formula & space group & system & method & result & lab value \\
\hline
CuAl5O8 & P4332 & - & r²SCAN & shear modulus 115 GPa; Young's modulus 294 GPa & - \\
tetragonal SnMgNaKSe$_4$ & I-4, No. 82 & - & HSE06 & theoretical band gap 2.92 eV & - \\
TcTiZr & P3m1, No. 156 & (10-11) face & PBEsol & surface energy 2.26 J/m2 & - \\
CsNb$_{16}$Si$_{4}$Te$_{16}$ & C2/m, No. 12 & - & r2SCAN+rVV10 & volume 26.9 Å³/atom & - \\
CdHf$_{2}$O$_{6}$Sr & Pmc2$_{1}$, No. 26 & (010) face & the study of adsorption in HSE06+D4 (starting from r2SCAN's structures) & adsorption energy of F by HSE06+D4 0.44 eV & - \\
Cr$_{2}$FeS$_{4}$ & C2/m, No. 12 & (20-1) face & RPBE & adsorption energy of C by RPBE 4.48 eV & - \\
S$_{8}$V$_{5}$ & P2/m, No. 10 & - & HSE06 & theoretical band gap 0.00 eV & - \\
Y5Ir4Ge10 & P4/mbm & (100) surface & r²SCAN & work function 4.11 eV & - \\
Zr5Sn4O15 & P-1 & - & r²SCAN & theoretical band gap 1.15 eV & - \\
AuCa$_{8}$Gd$_{15}$O$_{32}$ & C2/m, No. 12 & - & r²SCAN & volume 16.2 Å³/atom & - \\
Cu$_{2}$Nb$_{3}$O$_{10}$ & P2$_{1}$/c, No. 14 & - & r²SCAN & density 5.60 g/cm³; energy above competing phases 68 meV/atom; cohesive energy 5.86 eV/atom; states at Fermi level 0.13 per eV per atom & - \\
Hf$_{2}$NiRuSb$_{2}$ & I-42d, No. 122 & neutral point defect $\mathrm{V_{Ni}}$ & r²SCAN & change of the net moment by a vacancy 0.00 μB & - \\
C$_{5}$In$_{2}$Zr$_{6}$ & R-3m, No. 166 & NSP calculation & r²SCAN & density 6.93 g/cm³; cohesive energy 6.80 eV/atom; states at Fermi level 0.189 per eV per atom & - \\
Bi2ZnO4 & P4/ncc & - & HSE06 & formation energy -1.16 eV/atom & - \\
rutile SnO2 & P42/mnm & - & r2SCAN+rVV10 & formation energy -1.95 eV/atom & formation enthalpy -580.7 kJ/mol (tetragonal, 298 K) \\
CN$_{2}$TaTi$_{2}$ & Pmmn, No. 59 & - & r²SCAN & volume 10.1 Å³/atom & - \\
GaInS$_{4}$Zn & I-4, No. 82 & - & r2SCAN+rVV10 & magnetic moment 0.00 μB/atom & - \\
Y2Tc2O7 & Fd-3m & - & r²SCAN & volume 12.1 Å³/atom & - \\
AlGa$_{2}$N$_{3}$ & Imm2, No. 44 & - & HSE06 & theoretical least direct gap 3.81 eV; theoretical band gap with spin-orbit coupling 3.81 eV & AlGa2N3 (alloy, P63mc): band gap 4.09 eV (film, photoluminescence peak) \\
OSbSi$_{2}$Zr$_{5}$ & Cmcm, No. 63 & - & r²SCAN & shear modulus 88 GPa; Young's modulus 221 GPa & - \\
Cs$_{2}$O$_{3}$Sn$_{2}$ & I2$_{1}$3, No. 199 & - & r2SCAN+rVV10 & magnetic moment 0.00 μB/atom & - \\
Ca12Si3O16(OH)4 & P21212 & - & r²SCAN & density 3.11 g/cm³; cohesive energy 5.63 eV/atom & - \\
Ir2PtGe7 & I4/mmm & (211) surface & r²SCAN & surface energy 0.64 J/m2 & - \\
Mg2ZnO3 & C2/m & - & r²SCAN & density 4.75 g/cm³; energy above competing phases 32 meV/atom; cohesive energy 4.73 eV/atom & - \\